First-principles data

Calculations on tetragonal Mn$_2$FeAl$_3$ in P4/mmm, no. 123 with r2SCAN + SOC yield a spin-only magnetisation of 0.43 T.
Calculations on orthorhombic ZrFe$_{10}$Si$_2$ in Immm, no. 71 with r2SCAN + SOC yield a spin-only magnetisation of 1.69 T.
With r2SCAN + SOC, we obtain for tetragonal MnCo$_5$Ga$_4$ in P4/mmm, no. 123 a spin-only magnetisation of 0.48 T.
Calculations on cubic Fe$_9$Rh$_7$ in Pm$\bar{3}$m, no. 221 with r2SCAN + SOC yield a spin-only magnetisation of 2.01 T.
Calculations on Ti2CoAl3 in P63/mmc with r2SCAN + SOC yield a spin-only magnetisation of 0.36 T.
With r2SCAN + SOC, we obtain for rhombohedral Mn$_4$GeS$_8$ in R$\bar{3}$m, no. 166 a spin-only magnetisation of 0.66 T.
In the lab, MnCoSb (Fm-3m) shows a saturation moment per atom of 1.333 μB (magnetization). With r2SCAN + SOC, we obtain for cubic MnCoSb in Fm$\bar{3}$m, no. 225 a spin-only magnetisation of 0.86 T.
With r2SCAN + SOC, we obtain for kagome iron monostannide a spin-only magnetisation of 0.77 T.
Calculations on rhombohedral Co$_3$Zn$_2$ in R$\bar{3}$m, no. 166 with r2SCAN + SOC yield a spin-only magnetisation of 0.32 T.
With r2SCAN + SOC, we obtain for cubic MnNiCuZn in F$\bar{4}$3m, no. 216 a spin-only magnetisation of 1.01 T.
With r2SCAN + SOC, we obtain for cubic NbRhSb in F$\bar{4}$3m, no. 216 a spin-only magnetisation of 0.19 T.
Calculations on cubic rubidium hexafluoromanganate(IV) with r2SCAN + SOC yield a spin-only magnetisation of 0.23 T.
Calculations on tetragonal V$_3$Mn$_4$Fe in P4/mmm, no. 123 with r2SCAN + SOC yield a spin-only magnetisation of 0.75 T.
Calculations on orthorhombic Fe$_6$Ni$_5$Pd in Cmmm, no. 65 with r2SCAN + SOC yield a spin-only magnetisation of 1.79 T.
With r2SCAN + SOC, we obtain for cubic HfFe$_4$Zn in F$\bar{4}$3m, no. 216 a spin-only magnetisation of 1.22 T.
With r2SCAN + SOC, we obtain for CuMgCr4Se8 in F-43m a spin-only magnetisation of 0.44 T.
Calculations on hexagonal Fe$_3$Sn$_2$Ge in P6/mmm, no. 191 with r2SCAN + SOC yield a spin-only magnetisation of 0.81 T.
With r2SCAN + SOC, we obtain for Co12Pt17 in I-43m a spin-only magnetisation of 0.93 T.
With r2SCAN + SOC, we obtain for TaVFe4 in F-43m a spin-only magnetisation of 0.85 T.
With r2SCAN + SOC, we obtain for CuV2Se2S2 in F-43m a spin-only magnetisation of 0.28 T.
With r2SCAN + SOC, we obtain for cubic VNi$_7$ in Fm$\bar{3}$m, no. 225 a spin-only magnetisation of 0.32 T.
Calculations on orthorhombic Fe$_6$Ni$_5$Cu in Cmmm, no. 65 with r2SCAN + SOC yield a spin-only magnetisation of 1.79 T.
Calculations on tetragonal TiFe$_4$Al$_8$ in I4/mmm, no. 139 with r2SCAN + SOC yield a spin-only magnetisation of 0.38 T.
With r2SCAN + SOC, we obtain for inverse Heusler Fe$_2$MnGa a spin-only magnetisation of 1.89 T.